Computed values

Crystal & Symmetry & System & Functional & Remark & Result & measured \\
\hline
antiperovskite Y₃SnC & - & - & DFT-PBEsol & - & DOS within ~0.2 eV of EF 0.426 states/eV per atom & - \\
hexagonal RhAl₃ & #194 & - & SCAN & - & calculated band-gap energy 0.0 eV & - \\
monoclinic Ag₆Si₂O₇ & #13 & +1.5% uniaxial strain along [010] & DFT-PBEsol & - & median energy of optical excitations 4.533 eV; strain energy per atom 0.499 meV/atom; σ_uniaxial (tensile > 0) 0.987 GPa & - \\
orthorhombic Si₃GeC₄ & #38 & at 12 GPa & WC & - & calculated band-gap energy 1.8 eV & - \\
trigonal Cd₇HgSe₇Te & #156 & - & TM & doubtful: it includes the strain energy of another functional's geometry & ΔEf -0.4 eV/atom & - \\
HfTi2SnS8 & P3m1 & - & SCAN0 & - & calculated smallest direct gap 2.254 eV & - \\
triclinic C₂₃H₂₅NO₄ & #2 & at 1 GPa & HSE06+D3 & - & atomic volume 9 Å³ per atom & C23H25NO4 (P-1) at ambient pressure: volume = 9.66 Å³/atom (173 K, diffraction) \\
orthorhombic OsCl₄ & #65 & - & DFT (LDA) & - & maximum local spin moment 1.126 Bohr magnetons & - \\
orthorhombic CoGa₂ & #70 & - & DFT-PBEsol & - & ΔEf -0.3 eV/atom & - \\
trigonal Zr₂TiS₂Se₄ & #156 & -2% biaxial strain in the (0001) plane & HSE06+D3(BJ) & doubtful & calculated band-gap energy 0.2 eV & - \\
rhombohedral Ni₆Se & #166 & - & DFT (LDA) & doubtful: it includes the strain energy of another functional's geometry & ΔEf 0.1 eV/atom & - \\
cubic LiHfPtGa & #216 & - & HSE12s & - & electron effective mass m* 1.31 m_0 & - \\
trigonal Hf₂SnS₅Se & #156 & - & rev-vdW-DF2 & - & directionally averaged hole effective mass (harmonic mean) 0.306 m_0; median energy of optical excitations 4.129 eV & - \\
Ru7RhNi2 & P3m1 & - & WC & - & DOS within ~0.2 eV of EF 1.002 states/eV per atom & - \\
Zr3Se2Te4 & P-3m1 & - & DFT (LDA) & - & DOS within ~0.2 eV of EF 0.304 states/eV per atom & - \\
rhombohedral Pb₃SeO₆ & #148 & on the lattice of Ba3SeO6 & DD-r2SCANH & - & calculated band-gap energy 2.6 eV & - \\
rhombohedral Al₆O & #166 & - & DFT (LDA) & - & calculated band-gap energy 0.0 eV & - \\
orthorhombic Co₃Pt₂PdNi₂ & #47 & -1.2% uniaxial strain along [001] & EAM (force field) & - & atomic volume 12 Å³ per atom & - \\
tetragonal MnCo₅Ga₂ & #139 & - & DFT-PBEsol & - & ΔEf -0.1 eV/atom & - \\
cubic Laves phase ZrFe₂ & - & - & BLYP & - & magnetic moment per atom 1.1 μ_B/atom & net moment = 1.05 μB/atom (at 4.2 K) \\
rhombohedral CdSnO₃ & #155 & - & SevenNet-l3i5 (machine-learned potential) & - & atomic volume 14 Å³ per atom & - \\
tetragonal AuSnBi & #107 & on the lattice of AgSnBi & r2SCAN+rVV10 & doubtful & DOS within ~0.2 eV of EF 0.466 states/eV per atom; mean carrier speed at the Fermi energy 7.836 10⁵ m/s & - \\
orthorhombic KBa₂BiO₅ & #71 & -1.5% biaxial strain in the (010) plane & DFT-HSE06 & - & atomic volume 18 Å³ per atom & - \\
layered perovskite Sr₂Nb₂O₇ & #36 & -1.6% uniaxial strain along [001] & PET-OMat-S (machine-learned potential) & - & atomic volume 14 Å³ per atom & unstrained Sr2Nb2O7 (Cmc21): volume = 13.58 Å³/atom (diffraction) \\